Calculated properties

According to GGA-PBEsol, L12 Pd3Sn in Pm-3m, No. 221 has a D_calc of 11.59 g/cm³, a mean NN distance of 2.810 Å, a length of lattice vector a of 3.974 Å and a ⟨d⟩ from the Pd site to its 12 NNs of 2.810 Å. When it is measured, a = 3.967 Å (diffraction).